DFT results

Formula, Symmetry, Case, Functional, Remark, Result, experimental value
Co2RbAs2, I4/mmm, -, r2SCAN, -, r2SCAN resistivity of a square wire of width 8 nm at 300 K 30.2 uOhm cm, -
SnHgCa, P6_3mc, "temperature: 300, doping: 20", r2SCAN, -, "electron conductivity effective mass m*c (n = 10²⁰ cm⁻³, T = 300 K) 0.27 m_0; complexity factor Nv*K* at an electron doping level of 10²⁰ cm⁻³ and T = 300 K 12.7; hole conductivity effective mass m*c (p = 10²⁰ cm⁻³, T = 300 K) 0.23 m_0; Fermi surface complexity factor at 300 K for a hole concentration of 10²⁰ cm⁻³ 2.0; two-signed thermopower at 300 K 0 uV/K", -
PbTl2Sb, P4/nmm, -, "r2SCAN, Reuss's bound at 300 K", -, Reuss bulk modulus KR at 300 K (r2SCAN) 28 GPa, -
YbAg8, I41/amd, -, r2SCAN, -, volume per atom 19.3 A^3/atom, -
In3Li, Pm-3m, -, r2SCAN+rVV10, -, fraction of incident solar radiation absorbed by a flat surface 14 %; plasmonic FOM (−Re ε/Im ε) at 532 nm 2.80; reflectance at 532 nm 88 %; visible light transmittance of a film 10 nm thick 17 %; reflectivity difference ΔR between polarisations at λ = 532 nm 0 points; ratio of the second-largest to the largest principal plasma energy 1, -
HgI2, Pnma, -, r2SCAN, -, electron band mass 0.25 m_0, "HgI2 (phase not stated): electron mass 0.36 m_e (in the basal plane, polaron mass, at 5 K or lower, cyclotron resonance)"
PbTlTe2Cl2, P2_1/m, -, r2SCAN+rVV10, -, width of the transparency window above the lowest plasmon 0.00 eV; spectral width of the hyperbolic region 2.13 eV; chroma in the L*a*b* color space 45; L* colour parameter 77; a* 2; colour coordinate b* 45, -
KP8, P2/c, -, r2SCAN+rVV10, -, volume per atom 25.9 A^3/atom, -
MnP-type ruthenium monophosphide, -, -, r2SCAN, -, magnetic moment per atom 0.00 μ_B/atom, -
In2LiSbO6, Pmn2_1, -, DD-r2SCANH with spin-orbit coupling, -, calculated Eg 4.81 eV, -
cubic Sr2Si, Fm-3m, -, HSE06, -, high-frequency relative permittivity 8.98; lowest optical phonon frequency ω_opt(Γ) 122 cm^-1; highest zone-centre phonon wavenumber with the longitudinal-optical (LO) correction 243 cm^-1, -
SrMo2N2, R-3m, -, PBEsol, -, electron-phonon-coupling-weighted log-average phonon energy 18.4 meV; defect-free London length λL 64 nm; coherence length ξ of the defect-free superconductor 34 nm; superconducting gap variation over the Fermi surface 29 %; λ⟨ω²⟩ 858 meV², -
PbHgMg, I4mm, -, r2SCAN, -, fraction of incident solar radiation absorbed by a flat surface 17 %; plasmonic FOM (−Re ε/Im ε) at 532 nm 1.54; reflectance at 532 nm 81 %; visible light transmittance of a film 10 nm thick 17 %; reflectivity difference ΔR between polarisations at λ = 532 nm 1 points; ratio of the second-largest to the largest principal plasma energy 1, -
LuAsO4, Cmcm, -, r2SCAN, -, high-frequency relative permittivity 3.17; lowest optical phonon frequency ω_opt(Γ) 64 cm^-1; highest zone-centre phonon wavenumber with the longitudinal-optical (LO) correction 940 cm^-1, -
lead chlorofluoride (PbClF), P-62m, -, HSE06, without LO-TO splitting, top zone-centre optical mode 257 cm^-1, -
LiBiSe2, R-3m, -, r2SCAN, without LO-TO splitting, top zone-centre optical mode 224 cm^-1, -
Cu2TlSe2, I4/mmm, -, r2SCAN+rVV10, -, mass per unit volume 7.86 g/cc; energy relative to competing phases -49 meV atom⁻¹; cohesive energy (E_coh) 3.52 eV per atom; density of states at the Fermi level 0.43 per eV per atom, -
zinc selenite (ZnSeO3), Pnma, -, r2SCAN, -, volume per atom 11.5 A^3/atom, ZnSeO3 (Pbca): volume 13.40 Å³/atom (diffraction)
iridium oxide (IrO2), P4_2/mnm, "wavelength: 633, thickness: 200", PBEsol, -, chroma in the L*a*b* color space 17; fraction of incident solar radiation absorbed by a flat surface 61 %; visible light transmittance of a film 200 nm thick 5 %; spectral width of the hyperbolic region 0.00 eV; reflectivity difference ΔR between polarisations at λ = 633 nm 17 points, -
tetragonal bismuth oxybromide, P4/nmm, start: r²SCAN, G0W0@r2SCAN, -, "min. Eg^dir (G0W0, r2SCAN start) 3.90 eV; direct QP gap minus fundamental QP gap (G_0W_0 from r2SCAN) 0.39 eV", "smallest direct gap 3.0 eV (293 K, optical absorption)"
LiCl3, C2/m, -, r2SCAN+rVV10, -, E_f -1.10 eV per atom, -
HgPdPt3S5, C2, -, r2SCAN+rVV10, -, volume per atom 19.4 A^3/atom, -
YLiO2, P-4n2, -, r2SCAN, -, magnetic moment per atom 0.00 μ_B/atom, -
ZnNaAs, Pca2_1, -, r2SCAN, -, electron DOS mass 0.17 m_0; lightest principal electron mass 0.12 m_0; m*e along the heaviest axis 0.28 m_0; splitting between the lowest and next conduction bands at the conduction band minimum 0.34 eV; valence-band DOS effective mass 0.80 m_0; hole effective mass in the lightest direction 0.26 m_0, -